| Crystal | Symmetry | Case | lab value | Theory | Remark | Average volume per atom [Å³/atom] |
|---|---|---|---|---|---|---|
| Al4 Ir2 Mn1 Ni1 | Cmmm | - | - | GGA-PBEsol | - | 12.8 |
| NaTl-type LiAl | - | 5 GPa | - | LDA | - | 14.1 |
| β-Mg₃As₂ | - | biaxial ε∥ = -1%, (10-10) plane | unstrained Mg3As2 (Pn-3m): volume 22.70 Å³/atom (diffraction) | PBE+D3(BJ) | - | 20.8 |
| Cs1 K1 Mg1 Se2 | P-4m2 | - | - | r²SCAN | - | 34.2 |
| Cl1 F2 La2 Sb1 | P4mm | - | - | r²SCAN | - | 22.2 |
| ordered Ga₀.₅Al₀.₅As | Cm | -0.8% uniaxial strain parallel to [100] | - | MACE-MPA-0+D3(BJ) (machine-learned potential) | - | 22.7 |
| Hg2 S2 Se1 Zn1 | P3m1 | - | - | PW91 | - | 25.8 |
| Al5 In2 | C2/m | biaxial ε∥ = -0.5%, (100) plane | - | LDA | - | 18.7 |
| B6N5P | Cm | -2% biaxial strain in the (010) plane | - | r2SCAN+D3(BJ)-ATM | - | 6.5 |
| Mo2 N3 V1 | P-6 | - | - | GGA-PBEsol | - | 10.0 |
| Cu1 Ga1 La4 O8 | C2/m | - | - | SevenNet-0+D3(BJ) (machine-learned potential) | - | 13.9 |
| cubic ZrN | - | +3% uniaxial strain parallel to [001] | unstrained ZrN (Fm-3m): volume 11.99 Å³/atom (diffraction) | GGA-PBEsol | - | 12.0 |
| C6 Si5 Sn1 | P31m | - | - | r²SCAN | - | 11.1 |
| As3 Bi1 Ca3 P2 Zn6 | P31m | +0.8% uniaxial strain parallel to [11-20] | - | GGA-PBE | - | 21.9 |
| Ge2 O1 Sn2 Te1 | P4mm | - | - | MACE-MPA-0 (machine-learned potential) | - | 23.6 |
| Ga1 In2 N4 Y1 | Pm | 1.5 GPa | - | r²SCAN | - | 14.9 |
| Br2 Cl2 Ti1 | Cmmm | - | - | PBE+D3(BJ) | - | 35.3 |
| wolframite-type FeNbO₄ | - | - | volume 10.82 Å³/atom (diffraction) | r²SCAN | not the ground state | 10.9 |
| Ge2 Sb1 Te5 Ti1 | P3m1 | - | - | rev-vdW-DF2 | - | 28.1 |
| HfZrTiN3 | Imm2 | - | - | rev-vdW-DF2 | - | 11.2 |
| BaSrHfZrO6 | P42/mmc | - | - | GGA-PBEsol | - | 14.2 |
| K1 La1 O6 Ti2 | P4/mmm | biaxial ε∥ = +2%, (001) plane | - | LDA | - | 11.8 |
| Al4 Co1 Cu1 | R-3m | - | - | EAM (force field) | - | 16.9 |
| C4 Nb3 W1 | Pm-3m | - | - | MACE-MPA-0 (machine-learned potential) | - | 11.2 |